Simulation summary

H-LaBO3 in P21/m, (010) surface, 7.7 Å film
functional: PBE0@PBE
ionization energy: 7.9 eV

Sn2CGe in No. 115, neutral Sn interstitial (Sn_i), periodic cell with 32 atoms
functional: DFT-r2SCAN
N(E) within ~0.4 eV of EF: 0.168 states/eV per atom

Zr5C2N3 in No. 166
functional: DFT-PBE
remark: doubtful: it includes the strain energy of another functional's geometry
formation energy per atom: -1.4 eV/atom

ScAl2N3 in No. 186, neutral N vacancy defect (Vac_N) (next to 1 Al and 3 Sc), periodic cell with 48 atoms
functional: DFT-r2SCAN
average outward relaxation of the first-neighbor shell around the defect: -0.058 angstrom
maximum change in position of a host atom: 0.087 angstrom

AgCu2Sn in No. 11, Fe-for-Cu substitution (Fe_Cu) (next to 2 Ag, 6 Cu and 4 Sn), 12.5% Fe doping
functional: RPBE
N(E) within ~0.4 eV of EF: 0.371 states/eV per atom
spin polarisation of the electronic states near the Fermi level: -28.61 %
net spin magnetization integrated over the cell: 2.362 Bohr magnetons
maximum atom-resolved spin moment: 2.153 Bohr magnetons

ε-CoSi(001) surface, 8.8 Å slab
functional: DFT-PBE
workfunction: 4.5 eV
experiment: CoSi (P213): work function 4.87 eV (polycrystal)

Ni2MgSn in No. 225
functional: SevenNet-0 (machine-learned potential)
atomic volume: 15 Å^3/atom
experiment: volume 14.17 Å³/atom (diffraction)

Pt3Au2Cu in No. 12
functional: PET-MAD-S 1.6 (machine-learned potential)
formation energy per atom: 0.0 eV/atom